{"compound": "Cu2InAlO4", "space_group": "P-3m1", "method": "rSCAN", "conduction-band effective mass [mₑ]": 0.55}
{"compound": "3C-SiC", "space_group": "F-43m", "system": "-2.4% uniaxial strain along [001]", "method": "GFN1-xTB (tight binding)", "conduction-band effective mass [mₑ]": 0.44, "observed": "unstrained SiC (zincblende, F-43m): electron mass = 0.31 m_e"}
{"compound": "CuAu-ordered InGaP2", "space_group": "No. 115", "method": "PBE+D3", "conduction-band effective mass [mₑ]": 0.07, "observed": "InGaP2 (alloy, F-43m): electron mass = 0.092 m_e (film, optically detected cyclotron resonance)"}
{"compound": "Hg3S2Te", "space_group": "No. 5", "system": "P1 ordering, 13% unlike pairs", "method": "r2SCAN+D3(BJ)", "conduction-band effective mass [mₑ]": 0.54}
{"compound": "Ge2SiN4", "space_group": "No. 9", "system": "under uniaxial strain of -3% in the [010] direction", "method": "GGA-PBEsol", "conduction-band effective mass [mₑ]": 0.32}
{"compound": "B5P3As2", "space_group": "R3m", "method": "GGA-PBEsol", "conduction-band effective mass [mₑ]": 0.32}
{"compound": "Cd5MgS6", "space_group": "No. 8", "method": "GLLB-SC", "conduction-band effective mass [mₑ]": 0.20}
{"compound": "KCaZrTaO6", "space_group": "F-43m", "method": "WC", "conduction-band effective mass [mₑ]": 0.46}
{"compound": "MgZnO2", "space_group": "No. 8", "method": "GGA-PBE", "conduction-band effective mass [mₑ]": 0.26}
{"compound": "Ga4AlAs5", "space_group": "R3m", "method": "PBE+D3(BJ)", "conduction-band effective mass [mₑ]": 0.04}
{"compound": "In3Al2GaP3As3", "space_group": "No. 8", "system": "under uniaxial strain of -2% in the [001] direction", "method": "GGA-PBEsol", "conduction-band effective mass [mₑ]": 0.08}
{"compound": "La4LuSc3O12", "space_group": "No. 2", "method": "GGA-PBEsol", "conduction-band effective mass [mₑ]": 1.35}
{"compound": "InGaN2", "space_group": "Cm", "system": "-1.5% uniaxial strain along [010]", "method": "GGA-PBEsol", "remark": "doubtful: the gap is so narrow that the bands may be inverted", "conduction-band effective mass [mₑ]": 0.06}
{"compound": "YSc2InN4", "space_group": "No. 166", "system": "under uniaxial strain of -3.6% in the [0001] direction", "method": "GGA-PBEsol", "conduction-band effective mass [mₑ]": 0.39}
{"compound": "GeZr2O6", "space_group": "Immm", "method": "revPBE", "conduction-band effective mass [mₑ]": 0.53}
{"compound": "defect chalcopyrite ZnGa2Se4", "space_group": "No. 82", "system": "ε_biax = -1% in the (001) plane", "method": "GGA-PBE", "conduction-band effective mass [mₑ]": 0.14}